DFT results

Crystal & Symmetry & System & expt. & Functional & Result \\
\hline
intermetallic TaRuCoCu & F-43m & - & - & PET-OMat-S (machine-learned potential) & bulk modulus B 202 GPa \\
niobium vanadium oxide NbVO5 & Pmn2_1 & (001) biaxial strain, ε = +0.8% & - & PET-MAD-S 1.6 (machine-learned potential) & energy relative to the unstrained structure 0.751 meV atom⁻¹; average of the two in-plane principal stresses (tension taken as positive) 1.105 GPa \\
trigonal LiNbO3 & - & (11-20) biaxial strain, ε = +0.5% & unstrained LiNbO3 (R3c): volume 10.55 Å³/atom (diffraction) & N12 & V/N 10.5 Å3/atom \\
VTiCN & R3m & - & - & HISS & lowest q = 0 optical phonon frequency ν_opt (minus sign if imaginary) 199.7 cm-1 \\
InGaN2 & P2/m & - & - & DFT (r2SCAN) & V/N 11.1 Å3/atom \\
In3AlSb3As & Pmm2 & - & - & PET-OMat-S (machine-learned potential) & formation energy -0.14 eV/atom \\
zirconium cobalt silicide Zr2CoSi2 & C2/m & - & - & GAM & electronic DOS in a window of about ±0.2 eV centered on the Fermi energy 0.667 states/eV per atom \\
intermetallic IrPdHf2 & Fm-3m & - & - & DFT (r2SCAN) & ρ 15.37 g/cc; mean nearest-neighbour (NN) spacing 2.844 Å; unit cell dimension a 6.567 Å; mean Hf-site bond distance (CN = 8) 2.844 Å \\
strontium copper sulfide SrCu3S4 & Cmmm & - & - & MACE-MPA-0 (machine-learned potential) & formation energy -0.55 eV/atom \\
titanium niobium carbide TiNbC & R3m & - & - & optB88-vdW & electronic DOS in a window of about ±0.2 eV centered on the Fermi energy 0.795 states/eV per atom; ⟨vF⟩ 3.072 10⁵ m/s \\
lithium zirconium chloride Li2ZrCl6 & R-3 & - & - & HSE12s & calculated band gap 5.14 eV \\
zinc-blende GaN & F-43m & (110) biaxial strain, ε = -1.2% & - & DFT (PBEsol) & energy relative to the unstrained structure 4.316 meV atom⁻¹; average of the two in-plane principal stresses (tension taken as positive) -4.998 GPa \\
wurtzite AlP & P6_3mc & (0001) biaxial strain, ε = +1% & unstrained AlP (F-43m): smallest direct gap 3.6 eV (298 K, at zone centre) & DFT (r2SCAN) & calculated direct gap Eg,dir 2.756 eV \\
intermetallic LiHfPtAl & F-43m & - & - & B1WC & calculated direct gap Eg,dir 2.797 eV \\
MgScNO & Pmma & - & - & BEEF-vdW & lowest q = 0 optical phonon frequency ν_opt (minus sign if imaginary) 123.9 cm-1 \\
intermetallic MgTi2Mo & P4/mmm & - & - & HISS & electronic DOS in a window of about ±0.2 eV centered on the Fermi energy 0.610 states/eV per atom; ⟨vF⟩ 2.498 10⁵ m/s; C11 241.4 GPa; C12 78.25 GPa; C13 67.26 GPa; C33 102.4 GPa \\
barium platinum oxide BaPt3O6 & Cmmm & - & - & PET-OMAD-S (machine-learned potential) & bulk modulus B 185 GPa \\
intermetallic TiVAl6 & P4/mmm & - & - & hybrid DFT (HSE06) & electronic DOS in a window of about ±0.2 eV centered on the Fermi energy 0.239 states/eV per atom \\
In4PAsSb2 & Pmm2 & - & - & PET-OMat-S (machine-learned potential) & polycrystalline shear modulus in the Voigt-Reuss-Hill approximation 21.53 GPa; isotropic Young's modulus in the Voigt–Reuss–Hill (VRH) scheme 55.35 GPa; Voigt-Reuss-Hill Poisson ratio ν_VRH 0.286; empirically estimated Vickers hardness 3.250 GPa; polycrystalline longitudinal sound velocity 3.704 km s⁻¹; polycrystalline shear wave velocity 2.029 km s⁻¹ \\
In3SbSe2 & I4/mmm & uniaxial [110] strain of +0.8% & - & r²SCAN-L & calculated band gap 0.00 eV \\
ErPtSb & F-43m & - & - & SOGGA11 & total magnetic moment per atom 0.93 μB per atom \\
CsBeBr2Cl & Cmc2_1 & - & - & DD-RSH-CAM & calculated band gap 7.98 eV \\
intermetallic ZrPd3 & I4/mmm & - & - & hybrid DFT (HSE06) & lowest q = 0 optical phonon frequency ν_opt (minus sign if imaginary) 134.4 cm-1 \\
cubic SnTe & - & (111) biaxial strain, ε = -1% & unstrained SnTe (Fm-3m): volume 31.45 Å³/atom (diffraction) & N12 & V/N 31.1 Å3/atom \\